First-principles data

formula; space group; system; functional; remark; result; experiment
InGaPSb; P3m1; +0.5% biaxial strain in the (0001) plane; PBE; -; "ΔE vs. the undeformed cell 0.367 meV per atom; mean in-plane stress σ∥ (positive = tensile) 0.665 GPa"; -
hexagonal SiO2; P6222, no. 180; uniaxial strain ∥ [1-100]: +1.5%; r2SCAN; -; calculated Eg 6.3 eV; unstrained SiO2 (α-quartz, P3121): band gap 8.9 eV
cubic scandium nitride (ScN); Fm-3m, no. 225; keeping the InN lattice; PBEsol; doubtful: the gap is so narrow that the bands may be crossed or inverted; calculated Eg 0.0 eV; unstrained ScN (Fm-3m): band gap 0.9 eV
hexagonal magnesium selenide (MgSe); P63mc, no. 186; -; r2SCAN+D4; without LO-TO splitting; highest-frequency Γ mode without LO–TO splitting 341 cm-1; -
monoclinic Si5GeN8; Pm, no. 6; (001) in-plane biaxial strain of +3%, no out-of-plane cell relaxation; GFN1-xTB (tight binding); -; electron band mass 0.97 m0; -
LiCuH2; R-3m; started as R-3m; MACE-MPA-0 (machine-learned potential); -; volume per atom 9 Å^3/atom; -
Bi4S3Te3; -; nanosheet, in-plane εxx = εyy = +2.4%; PBEsol; -; electron affinity 5.3 eV; -
orthorhombic SiGeO4; Pmn21, no. 31; -; PBEsol; -; volume per atom 9 Å^3/atom; -
Ga3N3H2; -; nanosheet; PBE; doubtful; electron affinity 1.2 eV; -
tetragonal GeO2; -; ε_biax = -2% in the (001) plane; CHGNet 0.3.0 (machine-learned potential); -; volume per atom 10 Å^3/atom; unstrained GeO2 (P42/mnm): volume 9.20 Å³/atom (diffraction)
δ-VN; -; -; PBE; -; K0 316 GPa; VN (B1, Fm-3m): bulk modulus 268 GPa (film on MgO substrate)
monoclinic Ge8SSe5Te2; Pm, no. 6; -; LDA; doubtful: it includes the strain energy of another functional's geometry; enthalpy of formation -0.2 eV per atom; -
LiCuO2; C2/m; -; GW (G₀W₀@LDA); -; calculated smallest direct gap 2.048 eV; -
rorisite (CaFCl); P4/nmm, no. 129; ε_biax = +2.4% in the (100) plane; PBE; -; volume per atom 18 Å^3/atom; unstrained CaFCl (P4/nmm): volume 17.23 Å³/atom (diffraction)
orthorhombic HfZr3 intermetallic; Pmmm, no. 47; -; TPSS; -; "mean density of states in a window of roughly ±0.2 eV centred on EF 1.508 states/eV per atom; average electron speed at the Fermi level 3.690 10⁵ m/s"; -
monoclinic yttrium tantalum niobium oxide (Y2TaNbO8); C2, no. 5; -; HSE06@PBE; -; calculated Eg 5.6 eV; -
simple cubic Ge; Pm-3m; -; PET-OMAD-S (machine-learned potential); -; volume per atom 19 Å^3/atom; Ge (Fd-3m): volume 22.64 Å³/atom (298 K, diffraction)
akimotoite (MgSiO3); -; ε_biax = +3% in the (0001) plane; rigid-ion Morse (force field); without LO-TO splitting; highest-frequency Γ mode without LO–TO splitting 889 cm-1; unstrained MgSiO3 (R-3): highest zone-centre phonon 802 cm⁻¹ (powder, 293 K, Raman spectroscopy)
CeMg2Si2-type BaPd2As2; -; -; r2SCAN; -; mean density of states in a window of roughly ±0.2 eV centred on EF 0.349 states/eV per atom; -
tetragonal gallium aluminum phosphide (Ga2AlP3); I-4m2, no. 119; ε_biax = -2.4% in the (001) plane; r2SCAN; -; volume per atom 20 Å^3/atom; -
trigonal scandium indium yttrium nitride (ScInYN3); P-3m1, no. 164; -; PBE; -; electron band mass 0.35 m0; -
trigonal calcium magnesium antimonide (CaMg2Sb2); P-3m1, no. 164; -; r2SCAN; -; softest optical mode frequency at q = 0 (negative if unstable) 79.69 cm-1; -
Cu2Te; Fm-3m; -; PBE; -; volume per atom 20 Å^3/atom; -
anatase-type ZrO2; -; -; PBE; -; calculated Eg 3.9 eV; ZrO2 (phase not stated): band gap 5.8 eV (indirect)
rhombohedral indium gallium aluminum antimonide (In3Ga3AlSb7); R3m, no. 160; uniaxial [0001] strain of -3%, laterally clamped; PBE; -; "ΔE vs. the undeformed cell 8.060 meV per atom; tension-positive uniaxial stress -2.606 GPa"; -
CuPt-ordered GaAlAs2; -; uniaxial strain ∥ [0001]: -1.5%; PBEsol; -; "lattice parameter along the a axis 4.035 Å; c lattice constant 19.40 Å; density 4.489 g/cc; ⟨dNN⟩ 2.446 Å; minimum first-shell distance around Al 2.442 Å; longest center-to-vertex distance in the Al coordination polyhedron 2.455 Å"; -
monoclinic Fe5Ni2 intermetallic; C2/m, no. 12; ε_biax = +1.2% in the (001) plane; PBE; -; magnetization M 2.0 μB per atom; -
Y2Al5GaN8; P4/mmm; -; PBEsol; -; enthalpy of formation -1.0 eV per atom; -
trigonal GeSi2; P3m1, no. 156; uniaxial strain ∥ [0001]: -1%; PW91; -; "hole conductivity effective mass (directional harmonic mean) 0.179 m0; ΔE vs. the undeformed cell 1.127 meV per atom; tension-positive uniaxial stress -1.643 GPa"; -
hexagonal titanium molybdenum germanide (TiMoGe); P-62m, no. 189; -; PBEsol; -; "elastic constant C33 252.1 GPa; elastic constant C44 77.29 GPa; Poisson's ratio from the Hill-averaged bulk and shear moduli 0.341; polycrystalline P-wave velocity 5.943 km/s; aggregate shear-wave velocity VS 2.919 km/s; θD from the mean sound velocity 392.4 K"; -
orthorhombic AgGaSeTe; I212121, no. 24; -; LDA; -; enthalpy of formation -0.3 eV per atom; -
tetragonal hafnium vanadium nitride (HfVN2); P4/mmm, no. 123; opposite spins on successive (110) layers; HSE06; -; largest atomic spin magnetic moment 2.141 μ_B; -